Computed values

With r2SCAN meta-GGA, we obtain for Ga2Te3 [I4_1md, no. 109] a calculated smallest direct gap of 1.446 eV. Calculations on LaSrPSe [R3m, no. 160] with r2SCAN meta-GGA yield a calculated smallest direct gap of 1.541 eV. With B3PW91, we obtain for Zr2Pt2GeC [R3m] a calculated smallest direct gap of 1.167 eV. With GGA-PBEsol, we obtain for ScBi2O4Br [P4/mmm] a calculated smallest direct gap of 1.727 eV. Calculations on TlCs3F4 [R3m, no. 160] (-2% biaxial strain in the (0001) plane) with GW (G₀W₀@r2SCAN) yield a calculated smallest direct gap of 7.231 eV. With HSE06 hybrid DFT, we obtain for SrBaS2O8 [R-3, no. 148] (at 15 GPa) a calculated smallest direct gap of 8.830 eV. With BEEF-vdW, we obtain for K2GeClBr3 [Immm, no. 71] a calculated smallest direct gap of 1.552 eV. Calculations on BaHfN2O8 [C2/m] with GW (G₀W₀@HSE06) yield a calculated smallest direct gap of 6.386 eV. Calculations on AgMgRbTe2 [I-4m2, no. 119] with LC-ωPBE yield a calculated smallest direct gap of 6.836 eV. With evGW0@PBEsol, we obtain for wurtzite MgSe [P6_3mc, no. 186] (+2.4% biaxial strain in the (10-10) plane) a calculated smallest direct gap of 4.060 eV. Experiment gives unstrained MgSe (zinc blende, F-43m) a band gap of 4.05 eV (300 K). Calculations on CdK2GeS4 [C2, no. 5] (on the lattice of K2CdSnS4) with SG4 yield a calculated smallest direct gap of 2.239 eV. With B3LYP+SOC, we obtain for ordered GaTe0.125Se0.875 [P3m1, no. 156] a calculated smallest direct gap of 1.398 eV. With HSE06 hybrid DFT, we obtain for delafossite GaCuO2 (+1% biaxial strain in the (10-10) plane) a calculated smallest direct gap of 3.657 eV, an energy relative to the unstrained cell of 2.714 meV/atom and a mean in-plane stress, positive in tension of 3.894 GPa. In the lab, unstrained GaCuO2 (Pna21) shows a band gap of 1.47 eV (powder, diffuse reflectance absorption edge). With PBE0, we obtain for Al2SiS [I-42d, no. 122] (-1% uniaxial strain along [100]) a calculated smallest direct gap of 2.816 eV. With HSE06 hybrid DFT, we obtain for Cs2H2S [C2/c, no. 15] a calculated smallest direct gap of 3.910 eV. Calculations on Cd3MgSeTe3 [R3m, no. 160] with HSE06 hybrid DFT yield a calculated smallest direct gap of 1.651 eV. Calculations on HfMgLi2Se4 [P2/m, no. 10] with r2SCAN+rVV10 yield a calculated smallest direct gap of 1.090 eV. Calculations on AlGa3As2Sb2 [Pmm2, no. 25] (on the lattice of Ga3AlP2Sb2) with evGW@r2SCAN yield a calculated smallest direct gap of 1.191 eV. Calculations on ε-Bi2O3 (+1.5% biaxial strain in the (100) plane) with r2SCAN meta-GGA yield a calculated smallest direct gap of 2.773 eV. Experiment gives unstrained Bi2O3 (β, tetragonal, P-421c) a band gap of 2.58 eV. With HSE06 hybrid DFT, we obtain for InScY2N4 [Pmmm, no. 47] a calculated smallest direct gap of 1.748 eV. With HSE12s, we obtain for MoZnN2 [P6_3/mmc, no. 194] (+1.5% biaxial strain in the (10-10) plane) a calculated smallest direct gap of 2.253 eV. With rev-vdW-DF2, we obtain for WScN3 [Pm, no. 6] a calculated smallest direct gap of 0.686 eV. Calculations on GaLuF6 [R-3, no. 148] with r2SCAN meta-GGA yield a calculated smallest direct gap of 6.789 eV. Calculations on Ga5AlP6 [P31m] (on the lattice of Ga5AlAs6) with HSE06 hybrid DFT yield a calculated smallest direct gap of 1.852 eV. Calculations on ZnCdMg2Te4 [I-42m, no. 121] with r2SCAN+rVV10 yield a calculated smallest direct gap of 2.027 eV. With HSEsol, we obtain for CaO2 [Immm, no. 71] a calculated smallest direct gap of 4.457 eV. Calculations on HfAg3KSe4 [P-43m, no. 215] with HSE06 hybrid DFT yield a calculated smallest direct gap of 2.838 eV and a hole mass (harmonic mean over directions) of 0.692 m_e. Calculations on WInN3 [R3c, no. 161] (on the lattice of YWN3) with GGA-PBEsol yield a calculated smallest direct gap of 1.635 eV. Calculations on CaLiN [P4_2/mmc, no. 131] with HSE06 hybrid DFT yield a calculated smallest direct gap of 2.442 eV. Calculations on Cd4SSeTe2 [R3m, no. 160] (+1% biaxial strain in the (0001) plane, other dimensions held) with mBEEF yield a calculated smallest direct gap of 0.655 eV. With r2SCAN meta-GGA, we obtain for AlCd2AgTe4 [I-42m, no. 121] (+1.5% biaxial strain in the (001) plane) a calculated smallest direct gap of 1.328 eV. Calculations on AgLiY2Sr2Se6 [Amm2, no. 38] with MVS yield a calculated smallest direct gap of 2.311 eV.